| Compound | Symmetry | Case | Functional | Remark | Result | lab value |
|---|---|---|---|---|---|---|
| Ru2CoNi3Al6 | Cmmm, no. 65 | (0 1 0) surface plane, film thickness 18.7 Å | DFT-PBE | - | electronic density of states near the Fermi level (within about 0.2 eV) 0.428 states/eV per atom | - |
| HfVSe4 | C2/m | sheet, 2 layers | DFT-PBEsol | - | work function 5.4 eV | - |
| orthorhombic germanium monosulfide | - | - | optB88-vdW | - | computed minimum direct energy gap 1.249 eV | smallest direct gap 1.6 eV (single crystal, room-temperature absorption) |
| ScGaAlN3 | P3m1 | (11-20) surface, 8.1 Å film | DFT-r2SCAN | - | ionization potential (IP) 4.7 eV | - |
| AgInSe2 (silver indium selenide) | P3m1, no. 156 | - | DFT (LDA) | without LO-TO splitting | highest optical phonon frequency at Γ 222 cm^-1 | AgInSe2 (I-42d): highest zone-centre phonon 219 cm⁻¹ (single crystal, polarised far-infrared reflectivity at room temperature) |
| HfZrO4 | P21/m | - | DFT-PBEsol | - | a-axis length 5.153 Å; lattice parameter b 3.574 Å; cell length c 7.146 Å; ∠(a, c) of the conventional cell 90.01 degrees | - |
| GeSi3 | R3m, no. 160 | (11-20) surface plane, H-capped slab of thickness 9.7 Å | DFT-r2SCAN | doubtful: it includes the strain energy of another functional's geometry | E_surf with the bulk solid and H2 molecules as reference states 0.191 J/m^2 | - |
| In3NPAs | P3m1 | C substituting for P, 1 in 4 | DFT-PBEsol | - | a-axis length 3.919 Å; cell length c 9.847 Å; average distance from the dopant site to its 4 nearest neighbors 2.174 Å; volume change per atom -4.029 % | - |